- Fe$_2$Co$_3$Pt$_3$ (P4mm, No. 99): PBEsol average DOS within approximately ±0.2 eV of the Fermi level 0.830 states/eV per atom, spin polarization near the Fermi level -35.90 %, largest local magnetic moment (spin contribution) 2.900 Bohr magnetons
- CuGaTi$_2$O$_6$ (P4/mmm, No. 123): PBE formation energy from the elements -1.7 eV atom⁻¹
- SnWO$_5$ (I4mm, No. 107): B3LYP theoretical energy band gap 3.8 eV
- B2 AuCd (Pm$\bar{3}$m, No. 221), +2.4% (001) biaxial strain, out-of-plane dimension fixed: PBEsol (remark: without LO-TO splitting) ω$_{max}$(Γ) 107 cm⁻¹
- lithium metagermanate (Cmc2$_1$, No. 36): HSE06@PBE theoretical smallest valence-to-conduction band gap at the same k-point 5.593 eV [measured: optical gap 6.0 eV]
- WMoTe$_4$, atomically thin sheet: PBE theoretical energy band gap 1.2 eV
- Zr4Al3C6 (P63/mmc), at 10 GPa: SCAN average DOS within approximately ±0.4 eV of the Fermi level 0.084 states/eV per atom
- H4MnO2Br2 (C2/m), +3% uniaxial strain along [010]: HSE06 (remark: not the ground state) theoretical energy band gap 4.5 eV
- MgBe2P2 (P-3m1): LDA theoretical energy band gap 0.5 eV
- BaHgF4 (R-3m): PBE0@PBE theoretical smallest valence-to-conduction band gap at the same k-point 5.266 eV
- beta-silicon carbide, (001) biaxial strain, ε = +2%: MS2 E$_{strained}$ − E$_{unstrained}$ 10.92 meV/atom, direction-averaged in-plane stress σ$_{ip}$ (positive for tension) 8.562 GPa
- NbWVSi$_6$ (I4mm, No. 107): PET-OMat-S (machine-learned potential) (remark: without LO-TO splitting) ω$_{max}$(Γ) 393 cm⁻¹
- buetschliite (K$_2$CaC$_2$O$_6$): r²SCAN electron band mass 0.86 m0
- titanium dioxide (Pnma, No. 62), +2.25% [100]/[001] shear strain: GFN1-xTB (tight binding) (remark: doubtful: it relaxed to a cell whose proportions differ from the given one's by over 8%) theoretical smallest valence-to-conduction band gap at the same k-point 2.132 eV [measured: unstrained TiO2 (anatase, I41/amd): smallest direct gap 3.5 eV]
- Al$_2$B$_2$N$_3$Sb (P3m1, No. 156), pressure: 20 GPa: PBEsol volumetric strain -9.591 %
- AuScSe2 (P3m1): r²SCAN theoretical smallest valence-to-conduction band gap at the same k-point 0.216 eV
- Hf$_5$CN$_4$ (R$\bar{3}$m, No. 166): PBE average DOS within approximately ±0.2 eV of the Fermi level 0.278 states/eV per atom
- In$_6$AlAs$_7$ (Cm, No. 8): MACE-MPA-0 (machine-learned potential) lowest zone-center optical phonon frequency (negative if imaginary) 43.69 cm⁻¹
- CsCoB3F12 (Cm): PBE+U formation energy from the elements -3.1 eV atom⁻¹
- AlBN$_2$ (P$\bar{4}$m2, No. 115), +1.2% [100]/[001] shear strain: r²SCAN theoretical energy band gap 3.6 eV
- Sn$_2$Ge$_3$Si$_3$ (Pm, No. 6), (001) biaxial strain, ε = -2.4%: GFN1-xTB (tight binding) (remark: doubtful: this method may have relaxed the cell to another structure than the given one) E$_{strained}$ − E$_{unstrained}$ 8.437 meV/atom, direction-averaged in-plane stress σ$_{ip}$ (positive for tension) 0.693 GPa
- ScMoGa$_2$ (Pmm2, No. 25): PET-OMAD-S (machine-learned potential) lowest zone-center optical phonon frequency (negative if imaginary) 29.70 cm⁻¹
- MnFe$_2$Ni (Pmmm, No. 47): r²SCAN average DOS within approximately ±0.2 eV of the Fermi level 0.598 states/eV per atom, ⟨v$_F$⟩ 3.743 10⁵ m/s, spin polarization near the Fermi level -51.99 %, largest local magnetic moment (spin contribution) 3.404 Bohr magnetons
- LiCrRu2 (Fm-3m), -0.5% biaxial strain in the (001) plane: PBE average DOS within approximately ±0.2 eV of the Fermi level 0.818 states/eV per atom, ⟨v$_F$⟩ 3.460 10⁵ m/s, E$_{strained}$ − E$_{unstrained}$ 0.581 meV/atom, direction-averaged in-plane stress σ$_{ip}$ (positive for tension) -1.432 GPa